First-principles data

| formula | symmetry | system | method | remark | result | experiment |
|---|---|---|---|---|---|---|
| HfTiSe4 | Imma | - | HSE06 | - | calculated width of the largest electronic gap close to E_F 0.214 eV; calculated electronic gap between occupied and empty levels 0.214 eV | - |
| CaMgSc₄O₈ | R3m | substitutional Zr impurity at the Sc site (Zr_{Sc}) (4-fold site), 1 in every 16 substituted | HSE06 | - | calculated width of the largest electronic gap close to E_F 5.500 eV; calculated electronic gap between occupied and empty levels 0.000 eV | - |
| AgAlO2 | P63/mmc | Nb substituting for Ag, 1 in 8 | HSE06 | - | calculated width of the largest electronic gap close to E_F 0.349 eV; calculated electronic gap between occupied and empty levels 0.349 eV; net spin magnetic moment per cell 2 μ_B; largest on-site spin moment 0.847 μ_B | undoped AgAlO2 (Pna21): band gap = 2.8 eV (powder) |
| LiSnBr₃ | P1̄ | substitutional S impurity at the Br site (S_{Br}) (next to 1 Li), 1 in every 18 substituted | N12 | - | calculated width of the largest electronic gap close to E_F 1.842 eV; calculated electronic gap between occupied and empty levels 0.097 eV | - |
| ordered In₀.₃₇₅Ga₀.₂₅Al₀.₃₇₅As | P222 | neutral As vacancy (V_{As}) (next to 2 Al, 1 Ga and 1 In), cell size N_atoms = 32 | TASK | - | calculated width of the largest electronic gap close to E_F 0.354 eV; calculated electronic gap between occupied and empty levels 0.000 eV | - |
| rhombohedral Ba₂BiTaO₆ | - | substitutional C impurity at the O site (C_{O}), 1 in every 18 substituted | HSE06 | - | calculated width of the largest electronic gap close to E_F 1.475 eV; calculated electronic gap between occupied and empty levels 1.475 eV; net spin magnetic moment per cell 2 μ_B | Ba2BiTaO6 (R-3): band gap = 3.2 eV (film, 40 nm, optical absorption) |
| HfBr₂I₂ | P2/c | - | DSH | - | calculated width of the largest electronic gap close to E_F 4.269 eV; calculated electronic gap between occupied and empty levels 4.269 eV | - |
| BaLa₂ZnO₅ | I4/mcm | - | M06-HF | - | calculated width of the largest electronic gap close to E_F 11.54 eV; calculated electronic gap between occupied and empty levels 11.54 eV | optical gap = 4.7 eV (roughly, from a Tauc plot for an indirect gap, at an unstated temperature, by diffuse reflectance, on a powder) |
| Cs₂MnSnTe₄ | P1̄ | substitutional Cu impurity at the Mn site (Cu_{Mn}), 1 in every 4 substituted | HSE06 | doubtful: the moment doesn't fit the electron count, so bands are partly filled on this k-mesh | calculated width of the largest electronic gap close to E_F 1.249 eV; calculated electronic gap between occupied and empty levels 0.000 eV; net spin magnetic moment per cell 15 μ_B; largest on-site spin moment 4.602 μ_B | - |
| AlBNP | R3m | substitutional Zn impurity at the Al site (Zn_{Al}), 1 in every 13 substituted | HSE06+D3(BJ) | - | calculated width of the largest electronic gap close to E_F 1.447 eV; calculated electronic gap between occupied and empty levels 0.000 eV | - |
| ordered Mg₀.₂₅Cd₀.₇₅Se | P3m1 | substitutional S impurity at the Se site (S_{Se}) (site 1 of 4), 1 in every 16 substituted | HSE06 | - | calculated width of the largest electronic gap close to E_F 1.926 eV; calculated electronic gap between occupied and empty levels 1.926 eV | - |
| Si2N2O | Cmc21 | - | WC | - | calculated width of the largest electronic gap close to E_F 5.233 eV; calculated electronic gap between occupied and empty levels 5.233 eV | - |
| Ga5As4Sb | I-4m2 | neutral As vacancy (site 1 of 2), 30-atom cell | HSE06 | - | calculated width of the largest electronic gap close to E_F 0.329 eV; calculated electronic gap between occupied and empty levels 0.000 eV | - |
| Cu2As2O7 | C2/c | - | HSE06 | not the ground state | calculated width of the largest electronic gap close to E_F 3.303 eV; calculated electronic gap between occupied and empty levels 3.303 eV; largest on-site spin moment 0.801 μ_B | - |
| NaBrF₂ | P6₃/mmc | - | r²SCAN | - | calculated width of the largest electronic gap close to E_F 1.872 eV; calculated electronic gap between occupied and empty levels 1.872 eV | - |
| ordered ZnSe₀.₅Te₀.₅ | P1 | substitutional I impurity at the Se site (I_{Se}) (site 1 of 2), 1 in every 8 substituted | HSE06 | - | calculated width of the largest electronic gap close to E_F 1.948 eV; calculated electronic gap between occupied and empty levels 0.000 eV | undoped ZnSe0.5Te0.5 (alloy, F-43m): band gap = 2.3 eV |
| Ta2VO6 | P42/mnm | - | HISS | not the ground state; doubtful | calculated width of the largest electronic gap close to E_F 2.391 eV | - |
| SrBi₂O₆ | P3̄1m | - | DD-PBE0 | - | calculated width of the largest electronic gap close to E_F 3.655 eV; calculated electronic gap between occupied and empty levels 3.655 eV | optical gap = 2.0 eV (diffuse reflectance) |
| Li₂NiO₃ | C2/m | substitutional Pd impurity at the Ni site (Pd_{Ni}), 1 in every 12 substituted | MS1 | - | calculated width of the largest electronic gap close to E_F 1.737 eV; calculated electronic gap between occupied and empty levels 1.737 eV | - |
| PbHfO₃ | Ima2 | neutral Pb vacancy (V_{Pb}), cell size N_atoms = 30 | HSE06 | doubtful | calculated width of the largest electronic gap close to E_F 2.065 eV | undoped PbHfO3 (perovskite, Pbam): band gap = 3.4 eV (optical measurement) |
| AgPd₂AuO₄ | P2/m | neutral O vacancy (V_{O}) (4-fold site), cell size N_atoms = 24 | HSE06 | - | calculated width of the largest electronic gap close to E_F 0.566 eV; calculated electronic gap between occupied and empty levels 0.167 eV | - |
| ordered AlP₀.₅Sb₀.₅ | Cm | substitutional As impurity at the Sb site (As_{Sb}) (site 1 of 3), 5.56% As-doped | HSE06 | - | calculated width of the largest electronic gap close to E_F 1.371 eV; calculated electronic gap between occupied and empty levels 1.371 eV | - |
| double perovskite Ba₂InTaO₆ | - | substitutional Ca impurity at the Ba site (Ca_{Ba}), 12.5% Ca-doped | HSE06 | - | calculated width of the largest electronic gap close to E_F 5.841 eV; calculated electronic gap between occupied and empty levels 5.841 eV | - |
| ε-FeSi | P213 | - | r²SCAN | - | calculated width of the largest electronic gap close to E_F 0.351 eV; calculated electronic gap between occupied and empty levels 0.351 eV | band gap = 0.04 eV (approximate, correlated semiconductor, low-temperature gap) |
| ordered AlAs₀.₅Sb₀.₅ | Pmc2₁ | neutral As vacancy (V_{As}), cell size N_atoms = 64 | rMS-RPBEl | - | calculated width of the largest electronic gap close to E_F 0.489 eV; calculated electronic gap between occupied and empty levels 0.000 eV | - |
| BaNiO₃ | P6₃mc | - | HSE06 | - | calculated width of the largest electronic gap close to E_F 3.336 eV; calculated electronic gap between occupied and empty levels 3.336 eV | - |
| ordered Mg₀.₃₇₅Cd₀.₆₂₅Se | Pm | substitutional As impurity at the Se site (As_{Se}) (site 6 of 6), 1 in every 16 substituted | B1WC | doubtful | calculated width of the largest electronic gap close to E_F 1.074 eV | - |
| ordered GeS₀.₁₂₅Se₀.₃₇₅Te₀.₅ | Pm | neutral Te vacancy (V_{Te}) (site 1 of 4), cell size N_atoms = 32 | rVV10 | - | calculated width of the largest electronic gap close to E_F 0.520 eV; calculated electronic gap between occupied and empty levels 0.520 eV | - |
| Al₃B₅N₅P₃ | Cm | neutral B vacancy (V_{B}) (site 1 of 5), cell size N_atoms = 32 | rVV10 | doubtful: the cell, or its vacuum, may be too small for this result | calculated width of the largest electronic gap close to E_F 0.331 eV | - |
| HgO | P3₂21 | substitutional Al impurity at the Hg site (Al_{Hg}), 1 in every 12 substituted | rev-vdW-DF2 | - | calculated width of the largest electronic gap close to E_F 0.640 eV; calculated electronic gap between occupied and empty levels 0.000 eV | undoped HgO (Pnma): band gap = 2.2 eV (at an unstated temperature) |
| MgCd₃Zn₂Se₆ | P3m1 | neutral Se vacancy (V_{Se}) (site 3 of 6), cell size N_atoms = 48 | HSE06 | - | calculated width of the largest electronic gap close to E_F 1.733 eV; calculated electronic gap between occupied and empty levels 1.733 eV | - |
| GaPSe₃Te | P1 | - | PBEsol | - | calculated width of the largest electronic gap close to E_F 0.717 eV; calculated electronic gap between occupied and empty levels 0.717 eV | - |